{"compound": "Si₂P₂O", "space_group": "Cmc2₁", "system": "-2% isotropic strain within the (001) plane", "method": "TPSS", "hole mass (harmonic mean over directions) [m_e]": 0.722}
{"compound": "GeSi₅", "space_group": "P3m1", "system": "+1% [0001] uniaxial strain", "method": "HSE06@PBE", "calculated smallest direct gap [eV]": 1.891}
{"compound": "FePtNi6", "space_group": "P4/mmm", "system": "-0.5% biaxial strain in the (110) plane", "method": "DFT (PBEsol)", "volume [Å³ per atom]": 11.1}
{"compound": "TeGeO₄", "space_group": "Cmmm", "method": "SevenNet-l3i5 (machine-learned potential)", "volume [Å³ per atom]": 12.1}
{"compound": "Ru₅CuAl₆", "space_group": "Cmmm", "method": "PET-OMAD-S (machine-learned potential)", "volume [Å³ per atom]": 13.1}
{"compound": "Pt₂Ni₅", "space_group": "R3̄m", "system": "spin-paired calculation", "method": "DFT (PBEsol)", "volume [Å³ per atom]": 12.0}
{"compound": "ZrTa4C5", "space_group": "R-3m", "system": "+2.4% uniaxial strain along [0001], other dimensions held", "method": "DFT (PBEsol)", "density of states within about 0.2 eV of the Fermi level [states/eV per atom]": 0.294, "energy relative to the unstrained cell [meV/atom]": 10.74, "uniaxial stress, positive in tension [GPa]": 12.57}
{"compound": "SnHgSeTe", "space_group": "Pmm2", "system": "+3% [010] uniaxial strain", "method": "PBE+SOC", "volume [Å³ per atom]": 30.2}
{"compound": "LiCrSi₂O₆", "space_group": "C2/c", "system": "ferromagnetic (001) sheets with alternating magnetization", "observed": "LiCrSi2O6 (monoclinic pyroxene, low-temperature, P21/c): ordered moment 2.06 μB (powder, for Cr, neutron diffraction)", "method": "AM05", "largest spin moment on one atom [μB]": 2.670}
{"compound": "Cs2LiPb3I9", "space_group": "P-3m1", "method": "PET-OMAD-S (machine-learned potential)", "volume [Å³ per atom]": 48.6}
{"compound": "Sr₂HfTiO₆", "space_group": "Fm3̄m", "system": "-2.4% [001] uniaxial strain", "method": "DFT (PBE)", "volume [Å³ per atom]": 13.1}
{"compound": "CuGaSTe", "space_group": "C2", "method": "PET-MAD-S 1.6 (machine-learned potential)", "volume [Å³ per atom]": 22.7}